According to DFT (PBE), CeCu2SiGe (I4mm) has a volume of 17 Å³ per atom. At the DFT (PBE) level, Zn2TeS (P-4m2) shows a volume of 25 Å³ per atom. According to MACE-MPA-0 (machine-learned potential), SnSi3 (P3m1) has a volume of 24 Å³ per atom. At the PET-OMAD-S (machine-learned potential) level, GaAl₂PAs₂ (Imm2) shows a volume of 22 Å³ per atom. According to SevenNet-0 (machine-learned potential), FeNiB2 (Pmc21) has a volume of 8 Å³ per atom. Experimentally, YTaO4 (P2/c) has a volume of 12.25 Å³/atom (diffraction). At the MACE-MPA-0 (machine-learned potential) level, YTaO₄ (yttrium tantalate) (I-4m2) shows a volume of 15 Å³ per atom. According to DFT (PBE), FeMoCo₃Pt₃ (Pmm2) (2 + 2 superlattice) has a volume of 13 Å³ per atom. At the MS2 level, PbMgSe₂ (P6₃mc) shows a volume of 32 Å³ per atom. According to DFT (PBEsol), In3Ga3P5As (Cm) (2 + 2 superlattice) has a volume of 23 Å³ per atom. According to DFT (PBEsol), Sr₂Ca₂As₂O (I4/mmm) (1 + 1 superlattice) has a volume of 25 Å³ per atom. At the DFT (PBEsol) level, Mo₄NiPtAg₂ (Pmm2) (1 + 1 superlattice) shows a volume of 15 Å³ per atom. According to MACE-MPA-0+D3(BJ) (machine-learned potential), AlGaP2 (P-4m2) (1 + 1 superlattice) has a volume of 20 Å³ per atom. According to PET-OMat-S (machine-learned potential), Mg4ZnCdAs4 (P-4m2) (2 + 2 superlattice) has a volume of 21 Å³ per atom. According to rev-vdW-DF2, ordered PbSnTe₀.₅S₀.₅Se (P4/mmm) (1 + 1 superlattice) has a volume of 30 Å³ per atom. According to PET-OMat-S (machine-learned potential), MnFeNi₂ (I4/mmm) has a volume of 11 Å³ per atom. At the DFT (PBEsol) level, SnPbCSi (Pm) (2 + 2 superlattice) shows a volume of 22 Å³ per atom. According to DFT-LDA, ordered PbSnSe₀.₅S₀.₅Te (P4/mmm) (1 + 1 superlattice) has a volume of 29 Å³ per atom. At the PBE+D3 level, ordered ZnS₀.₅Se₀.₅ (P3m1) shows a volume of 21 Å³ per atom. According to PET-OMat-S (machine-learned potential), TaVNb2N4 (Pmm2) (2 + 2 superlattice) has a volume of 10 Å³ per atom. At the r2SCAN meta-GGA level, Co2Ni2SiGe3 (Pm) (1 + 1 superlattice) shows a volume of 13 Å³ per atom. According to PBE+D3(BJ), ordered MoSTe₀.₅Se₀.₅ (R3m) (2 + 2 superlattice) has a volume of 19 Å³ per atom. According to DFT (PBE), Ag₂Li₄BiSb (P4/nmm) (2 + 2 superlattice) (remark: doubtful: the cells may differ in a second way, such as a distortion that only some of them made, so their differences needn't come from the stated change) has a volume of 19 Å³ per atom. According to r2SCAN meta-GGA, CoPdNi₂Ge₂Si₂ (Pmm2) (2 + 2 superlattice) has a volume of 13 Å³ per atom. According to DFT (PBE), ordered NiGe₀.₅Si₀.₅ (P2₁) has a volume of 12 Å³ per atom. Experiment gives AlAs (F-43m) a volume of 22.67 Å³/atom (diffraction). At the GFN1-xTB (tight binding) level, wurtzite AlAs (P63mc) shows a volume of 22 Å³ per atom. According to EAM (force field), FeMo (P4/mmm) (3 + 3 superlattice) has a volume of 14 Å³ per atom. At the Stillinger-Weber (force field) level, ordered Cd₀.₅Zn₀.₅Se (P6₃mc) shows a volume of 25 Å³ per atom. According to rVV10, LiAuB₂C₂ (P-3m1) has a volume of 11 Å³ per atom. At the rigid-ion Morse (force field) level, ordered Ge₀.₅Si₀.₅O₂ (Pmn2₁) shows a volume of 9 Å³ per atom. In experiments on MoO3 (Pnma), the volume is 12.69 Å³/atom (diffraction). At the PET-OMAD-S (machine-learned potential) level, MoO₃ (molybdenum trioxide) (Pm-3m) shows a volume of 14 Å³ per atom. At the r2SCAN meta-GGA level, NbMo₃ (P4/mmm) shows a volume of 16 Å³ per atom. Experiment gives LiAg (Pm-3m) a volume of 15.90 Å³/atom (diffraction). At the DFT (PBE) level, CsCl-type LiAg (Pm-3m) shows a volume of 16 Å³ per atom.